| Compound | Space group | System | Method | Remark | Result | expt. |
|---|---|---|---|---|---|---|
| AlCu | P4/mmm, tetragonal | biaxial ε∥ = +2.25%, (001) plane | r2SCAN | - | mean atomic volume 13.1 Å3/atom | unstrained AlCu (C2/m): volume = 14.03 Å³/atom (diffraction) |
| CdZnNb₂S₇ | C2, monoclinic | biaxial ε∥ = -1.5%, (001) plane | PBE0@PBE | - | calculated lowest direct bandgap 2.278 eV | - |
| Ba₂ScTaO₆ | P4/mmm, tetragonal | P4/mmm atomic arrangement with 67% mixed pairs | SCAN | doubtful | hole conductivity effective mass (directional harmonic mean) 0.746 m0 | - |
| Ta₂NbW₃ | Cmmm, orthorhombic | - | PBE | doubtful: it includes the strain energy of another functional's geometry | E_f -0.05 eV/atom | - |
| HfSi₃O₈ | P2, monoclinic | biaxial ε∥ = +0.75%, (001) plane | PBE | - | lattice parameter along the a axis 4.434 angstrom; cell length b 5.186 angstrom; lattice constant c 4.720 angstrom; crystallographic density Dx 5.994 g cm⁻³; mean nearest-neighbour (NN) spacing 1.798 angstrom; shortest center-to-vertex distance in the O coordination polyhedron 1.717 angstrom | - |
| NbTiCSi | P4/mmm, tetragonal | under an applied pressure of 3 GPa | PBE | - | lattice parameter along the a axis 3.329 angstrom; lattice constant c 4.864 angstrom; crystallographic density Dx 5.572 g cm⁻³; mean nearest-neighbour (NN) spacing 2.354 angstrom; shortest center-to-vertex distance in the Si coordination polyhedron 2.354 angstrom; longest center-to-vertex distance in the Si coordination polyhedron 2.432 angstrom | - |
| CuSnO2 | P4mm | - | LDA+U | - | mean Fermi speed 3.333 10⁵ m/s | - |
| rock-salt vanadium carbide | Fm3̄m, cubic | under an applied pressure of 6 GPa | PBEsol | without LO-TO splitting | maximum zone-center phonon frequency (no LO-TO splitting) 588 cm⁻¹ | - |
| RuCo₆Ni | Pm, monoclinic | - | PBEsol | - | electronic density of states near the Fermi level (within about 0.2 eV) 1.360 states/eV per atom; spin polarization near EF -36.76 %; maximum local spin moment 1.659 Bohr magnetons | - |
| Ge₃HfTi₂O₉ | P4mm, tetragonal | - | SevenNet-0 (machine-learned potential) | without LO-TO splitting | maximum zone-center phonon frequency (no LO-TO splitting) 971 cm⁻¹ | - |
| Ni₄Cu₃In₇ | P3m1, trigonal | - | PET-OMat-S (machine-learned potential) | - | frequency of the lowest Γ-point optical mode (negative values denote imaginary frequencies) 11.26 cm⁻¹ | - |
| Mn₆Zn₂BN | P4/mmm, tetragonal | - | MACE-MPA-0 (machine-learned potential) | without LO-TO splitting | maximum zone-center phonon frequency (no LO-TO splitting) 702 cm⁻¹ | - |